Calculated properties

At the BLYP level, rocksalt rubidium chloride in Fm-3m, #225 shows a volume of 39.7 A^3/atom. Measurements on it find a volume of 35.60 Å³/atom (diffraction).
At the optPBE-vdW level, Si3CGe2 in I-4m2, #119 (-1.2% [110] uniaxial strain) shows a volume of 17.6 A^3/atom.
At the DFT (r2SCAN) level, Ag2HgGeS4 in I-42m (-2% biaxial strain in the (001) plane) shows a volume of 22.8 A^3/atom.
According to r2SCAN+D3(BJ), Mg2Al2Se5 in P-3m1 has a volume of 23.0 A^3/atom.